At the sX-LDA level, SnHfSiGeO7 (space group No. 1) (-1.2% [001] uniaxial strain) shows a calculated band gap of 3.79 eV.
At the PBEsol+DMFT level, MnCuSe2 (space group No. 115) shows a calculated band gap of 0.00 eV.
According to HSE06 hybrid DFT, Al5P2As3 (space group No. 8) (P = 6 GPa) has a calculated band gap of 1.97 eV.
At the HSE06 hybrid DFT level, MgCdZn2S4 (space group I-42m) (-0.75% uniaxial strain along [110]) shows a calculated band gap of 3.21 eV.
According to evGW0@PBEsol, CdZn3SeTe2S (space group No. 6) has a calculated band gap of 1.29 eV.
At the HISS level, Cd2Hg3Te5 (space group No. 160) (biaxially strained by -3% in the (0001) plane, cell otherwise fixed) shows a calculated band gap of 0.89 eV.
According to HISS, aluminum nitride has a calculated band gap of 6.61 eV. Measurements on it find a band gap of 6.2 eV (wurtzite, 300 K, direct).
At the HSE06 hybrid DFT level, MoWO3 (space group R3c) shows a calculated band gap of 0.00 eV.
According to PBEsol+U, rhombohedral barium titanium oxide (remark: doubtful) has a calculated band gap of 2.09 eV. As measured, BaTiO3 (phase not stated) has a band gap of 3.41 eV (polycrystal, thermal gap extrapolated to 0 K from high-temperature redox enthalpies, high-temperature equilibrium conductivity).
According to r2SCAN+SOC, RbCdTlCl6 (space group No. 149) has a calculated band gap of 2.87 eV.
According to HSE06 hybrid DFT, Y3GaO6 (space group No. 36) has a calculated band gap of 5.49 eV. When it is measured, the band gap is 5.49 eV (powder, UV-visible absorption).
At the GGA-PBEsol level, Ta2NbVN4 (space group No. 25) shows a calculated band gap of 0.00 eV.